Simulation summary

According to r2SCAN-L, Ga₂BAs₂Sb (space group Imm2) has a directionally averaged hole effective mass (harmonic mean) of 0.133 m_0.
According to r2SCAN, Zn4S3Se (space group Cm) (remark: without LO-TO splitting) has an ω_max(Γ) of 325 1/cm.
According to LDA, ZnAl₂GeN₄ (space group Pm) has a ΔEf of -1.04 eV/atom.
At the r2SCAN level, Sr2MgAs2 (space group Cmc21) shows an average electronic part of the relative permittivity of 7.421 and a polarization-averaged long-wavelength refractive index of 2.724.
According to SevenNet-l3i5 (machine-learned potential), KHg₂BSe₂S₂ (space group Pmn2₁) (remark: without LO-TO splitting) has an ω_max(Γ) of 592 1/cm.
According to r2SCAN, YRuIr (space group Imma) (biaxial ε∥ = +1.5%, (001) plane) has a distance from iridium to the furthest atom in its first coordination sphere of 2.742 Å and an ε⊥ (normal to the (001) plane) of -1.873 %.
According to r2SCAN+rVV10, ordered PtSe₀.₇₅S₀.₂₅ (space group I4̄2m) has an electron effective mass m* of 0.75 m_0.
According to LDA (VWN), GaAlN2 (space group I-42d) has a theoretical direct band gap of 2.919 eV.
According to PBEsol, Pd6HfSn (space group Fm-3m) has a longitudinal acoustic velocity (polycrystalline average) of 4.941 km/s, a transverse wave speed cT in a polycrystalline solid of 2.589 km/s and a θD^el of 345.6 K.
At the HSE06+D3 level, Br₂ICl (space group C2/m) (biaxial ε∥ = +1.5%, (001) plane) shows a theoretical bandgap of 2.27 eV.
According to SevenNet-0 (machine-learned potential), SnTaNbSO₅ (space group Cm) has a mean atomic volume of 17.1 Å3/atom.
Experimentally, TiSe2 (P-3m1) has a band gap of 0.07 eV. According to HSE06, titanium diselenide (space group I4₁/amd) has a theoretical bandgap of 0.00 eV.